MoW2O9 (space group Cmmm), +2.25% shear strain between [001] and [010] | GGA-PBE | calculated smallest direct gap 1.072 eV
MgZnF4 (space group Cmmm), +1.6% uniaxial strain along [010], other dimensions held | HSE06@PBE | calculated smallest direct gap 7.704 eV
PtZrS2Se2, two-dimensional structure, +0.8% biaxial strain in its plane | GFN1-xTB (tight binding) | calculated smallest direct gap 0.738 eV
cubic TiSrO3 | HSE06 | calculated smallest direct gap 3.687 eV; vs expt.: smallest direct gap 3.85 eV (spectroscopic ellipsometry at room temperature)
NbTaO5 (space group Immm) | LDA | calculated smallest direct gap 1.925 eV
zinc blende GaN (space group F-43m) | LAK | calculated smallest direct gap 2.324 eV; vs expt.: band gap 3.3 eV (zincblende, 0 K, direct)
CdSO4 (space group Cmcm), on the lattice of CaSO4 | GGA-PBE | calculated smallest direct gap 2.884 eV
Sn3ZrO8 (space group Fmm2), at 3 GPa | SCAN | calculated smallest direct gap 3.453 eV
PdAgKBr4 (space group Pmmm) | HSE06@PBE | calculated smallest direct gap 2.289 eV
Dion–Jacobson Nb3Ca2CsO10 (space group P4/mmm) | r²SCAN | calculated smallest direct gap 2.539 eV; vs expt.: Nb3Ca2CsO10 (Pna21): band gap 3.65 eV (powder, diffuse reflectance)
Hf2LaKO6 (space group P4/mmm) | PBE0 | calculated smallest direct gap 5.992 eV
Ga2AgLiS4 (space group I-42m), +1.2% biaxial strain in the (001) plane | PBEsol+D3 | calculated smallest direct gap 1.487 eV
SnGeO4 (space group Pmn21) | LDA | calculated smallest direct gap 0.919 eV
PbCsClBr2 (space group P4/mmm) | PBE+D3(BJ) | calculated smallest direct gap 1.534 eV; vs expt.: PbCsClBr2 (alloy, Pnma): band gap 2.59 eV
AlGaN2 (space group R3m), +1.5% uniaxial strain along [11-20] | rSCAN | calculated smallest direct gap 3.114 eV
PbSe2O5 (space group P21/c), -1.5% uniaxial strain along [010], other dimensions held | r²SCAN | calculated smallest direct gap 3.617 eV
TaO2Cl (space group P4/mmm) | revPBE | calculated smallest direct gap 2.222 eV
wurtzite BeO (space group P63mc) | PBE0 | calculated smallest direct gap 10.07 eV; vs expt.: band gap 10.2 eV (bromellite)
Ge2SbAsTe5 (space group P3m1), -1% biaxial strain in the (0001) plane | PBE0@PBE (remark: doubtful: the step to a band edge, which was taken from another method's bands, may not hold here) | calculated smallest direct gap 0.966 eV
GaBP2 (space group P-4m2) | HSE06@PBE | calculated smallest direct gap 1.462 eV
AlGa3O6 (space group R3), -1.2% uniaxial strain along [1-100] | GGA-PBEsol | calculated smallest direct gap 3.500 eV; vs expt.: Al0.5Ga1.5O3 (alloy, monoclinic beta, C2/m): band gap 5.15 eV (film, XPS energy loss onset)
berlinite (AlPO4) (space group P3121), +1.6% biaxial strain in the (0001) plane | PBE+D3(BJ) | calculated smallest direct gap 5.810 eV
MoSeTe (space group P-6m2), +2.25% uniaxial strain along [1-100] | HSE06 | calculated smallest direct gap 0.949 eV
SnSi4C5 (space group R3m), +3% biaxial strain in the (0001) plane | LAK | calculated smallest direct gap 3.287 eV